| compound | space group | system | theory | remark | result | measured |
|---|---|---|---|---|---|---|
| Mg3La4 | Cmmm | neutral La vacancy (14-fold site), 28-atom cell | optB88-vdW | - | electronic density of states near the Fermi level (within about 0.4 eV) 1.384 states/eV per atom | - |
| Sr2PtCu3Ge4 | C222 | Bi substituting for Ge (site 3 of 3), 1 in 12 | r2SCAN | - | electronic density of states near the Fermi level (within about 0.4 eV) 0.401 states/eV per atom | - |
| MgPd2Au5 | Pbam, No. 55 | neutral gold-on-palladium antisite defect, 32 atoms per supercell | r2SCAN | - | electronic density of states near the Fermi level (within about 0.4 eV) 0.253 states/eV per atom | - |
| BaAlGe | P-6m2, No. 187 | neutral vacancy on the barium sublattice, 24 atoms per supercell | AM05 | - | electronic density of states near the Fermi level (within about 0.4 eV) 0.482 states/eV per atom | - |
| BaCuSi | P-6m2, No. 187 | palladium on the copper site, 1 of 12 replaced | LDA | - | electronic density of states near the Fermi level (within about 0.4 eV) 0.740 states/eV per atom | - |
| TiAu4 | C2/m, No. 12 | lead on the gold site, 1 of 24 replaced | PBEsol | - | electronic density of states near the Fermi level (within about 0.4 eV) 0.734 states/eV per atom | - |
| L10 CoPt | P4/mmm | - | HISS | doubtful: the cell isn't fully relaxed | electronic density of states near the Fermi level (within about 0.4 eV) 0.551 states/eV per atom; spin polarisation in the vicinity of the Fermi level -70.00 %; largest on-site spin moment 2.297 μB | ordered moment = 1.7 μB (for Co, on a powder) |
| YUO4 | I41/amd | Pa substituting for U, 1 in 4 | r2SCAN | doubtful | electronic density of states near the Fermi level (within about 0.4 eV) 0.067 states/eV per atom; spin polarisation in the vicinity of the Fermi level 98.31 % | - |
| V7SiAl4C4 | Aem2, No. 39 | distant pair | r2SCAN | - | electronic density of states near the Fermi level (within about 0.4 eV) 0.524 states/eV per atom; pair interaction energy (negative = attractive) -0.050 eV | - |
| Ni6ZnGa8 | R-3, No. 148 | - | r²SCAN+rVV10 | - | electronic density of states near the Fermi level (within about 0.4 eV) 0.295 states/eV per atom | - |
| Ti6Rh7Al16 | Fm-3m, No. 225 | niobium on the titanium site, 1 of 6 replaced | HSE06 | - | electronic density of states near the Fermi level (within about 0.4 eV) 0.295 states/eV per atom | - |
| BaIr2Sn2 | Cmme | Ge substituting for Sn (4-fold site), 1 in 12 | AM05 | - | electronic density of states near the Fermi level (within about 0.4 eV) 0.602 states/eV per atom | - |
| Sr3CaRh8 | Cm | neutral Rh vacancy (site 2 of 4), 36-atom cell | PBEsol | doubtful: the average over energy may be far from the value at the Fermi level itself, and can even change the other way | electronic density of states near the Fermi level (within about 0.4 eV) 1.105 states/eV per atom | - |
| IrRh | R-3m, No. 166 | neutral vacancy on the rhodium sublattice, 32 atoms per supercell | PBEsol | - | electronic density of states near the Fermi level (within about 0.4 eV) 1.165 states/eV per atom | - |
| HfCuAl2 | P4/mmm, No. 123 | titanium on the hafnium site, 1 of 8 replaced | r²SCAN+D3(BJ) | - | electronic density of states near the Fermi level (within about 0.4 eV) 0.357 states/eV per atom | - |
| Ba2InGa3Ge4 | P-4m2 | Cd substituting for In, 1 in 4 | PBEsol | - | electronic density of states near the Fermi level (within about 0.4 eV) 0.340 states/eV per atom | - |